DFT results

[r2SCAN meta-GGA] yttrium scandium antimonide YScSb (P4/nmm): volume = 25.7 Å³/atom
[r2SCAN+D3(BJ)] As₁₀Te₃ (R3̄m), P = 6 GPa: volume = 21.3 Å³/atom
[r2SCAN+rVV10] Ca-Ni-Cu-Ga compound Ca₂NiCu₃Ga₄ (P4̄m2): volume = 16.9 Å³/atom
[HSE06 hybrid DFT] calcium nickel nitride Ca₂NiN₂ (C2/m), uniaxial [010] strain of +1%: volume = 15.3 Å³/atom; vs measured: unstrained Ca2NiN2 (I4/mmm): volume = 15.56 Å³/atom (297 K, diffraction)
[DFT (PBEsol)] Ca-Mg-Au compound CaMg₂Au₂ (I4/mmm): volume = 21.9 Å³/atom
[PET-MAD-S 1.6+D3(BJ) (machine-learned potential)] Hf₂Pt₂S₃Se₅ (P3m1), uniaxial [11̄00] strain of -2%: volume = 21.9 Å³/atom
[r2SCAN meta-GGA] barium iridium zinc selenide Ba₂IrZnSe₆ (Fm3̄m): volume = 25.8 Å³/atom
[rVV10] C₂₀H₁₉NO₄ (P1̄), -1.2% (010) biaxial strain: volume = 9.3 Å³/atom; vs measured: unstrained C20H19NO4 (P-1): volume = 9.79 Å³/atom (173 K, diffraction)
[rVV10] C₂Br₃N (Cmc2₁), P = 3 GPa: volume = 19.7 Å³/atom
[DFT (PBEsol)] Ba-Ir-Al-Cd compound Ba₂Ir₂Al₇Cd (P2/m): volume = 21.4 Å³/atom
[r2SCAN+rVV10] Au-Ag compound Au₈Ag (I4/mmm): volume = 17.3 Å³/atom
[r2SCAN meta-GGA] Ni-Pt compound NiPt₂ (Cmmm) (remark: doubtful: two programs disagree under PBEsol): volume = 14.0 Å³/atom
[MACE-MPA-0 (machine-learned potential)] indium gallium phosphide In₂Ga₅P₇ (R3m): volume = 22.5 Å³/atom
[HSE03] zirconium tantalum carbide Zr₂Ta₂C₃ (C2/m): volume = 13.4 Å³/atom
[rev-vdW-DF2] 4Hb-TaS₂, uniaxial [11̄00] strain of -1.5%: volume = 18.8 Å³/atom; vs measured: unstrained TaS2 (Fmm2): volume = 35.06 Å³/atom (diffraction)
[DFT (PBEsol)] Cd₃AsCl₃ (Pm): volume = 31.5 Å³/atom; vs measured: Cd3AsCl3 (Pnma): volume = 26.93 Å³/atom (diffraction)
[MEAM (force field)] Pt-Fe compound PtFe₁₅ (Pm3̄m), uniaxial [001] strain of +0.5%: volume = 12.0 Å³/atom
[MACE-MPA-0 (machine-learned potential)] NaCdBr3 (R-3): volume = 30.5 Å³/atom
[GFN1-xTB (tight binding)] Si5Ge3C2 (Cm), at 12 GPa: volume = 16.2 Å³/atom
[PET-OMAD-S (machine-learned potential)] MgGa₂SSe₃ (P1): volume = 24.1 Å³/atom
[PET-OMat-S (machine-learned potential)] Co-Ni-Cu compound Co₄NiCu₃ (R3̄m), P = 2.5 GPa: volume = 11.0 Å³/atom
[DFT-LDA] C₁₅H₁₀O₂ (P1̄), P = 1 GPa: volume = 8.2 Å³/atom; vs measured: C15H10O2 (P-1) at ambient pressure: volume = 9.78 Å³/atom (296 K, diffraction)
[r2SCAN meta-GGA] In5AlGa2PAs7 (Pm): volume = 25.9 Å³/atom
[HSE06 hybrid DFT] hafnium zirconium chromium nitride Hf₂ZrCrN₄ (Pmmm): volume = 11.2 Å³/atom
[HSE06 hybrid DFT] Sb₂SeO₆ (Ccce): volume = 13.0 Å³/atom
[HSE06+D3(BJ)] C₉H₈INO₂S (P1̄): volume = 12.1 Å³/atom; vs measured: volume = 12.69 Å³/atom (298 K, diffraction)
[DFT (PBEsol)] Ba₄Ag₈SnBiAs₆ (I4̄2m): volume = 23.6 Å³/atom
[r2SCAN meta-GGA] zirconium tungsten ruthenium silicide Zr₂WRu₃Si₃ (Amm2): volume = 15.2 Å³/atom
[r2SCAN meta-GGA] VCoFe₆Pt₂Ni₆ (Cm) (remark: doubtful): volume = 12.0 Å³/atom
[DFT (PBEsol)] MgCdZn4Se6 (P3m1), -1.5% uniaxial strain along [1-100]: volume = 23.8 Å³/atom
[DFT (PBEsol)] Sr-Ni-Ir-Sn compound SrNiIrSn₂ (P4/nmm): volume = 21.3 Å³/atom
[r2SCAN meta-GGA] URe2 (P63/mmc): volume = 17.9 Å³/atom; vs measured: volume = 18.24 Å³/atom (diffraction)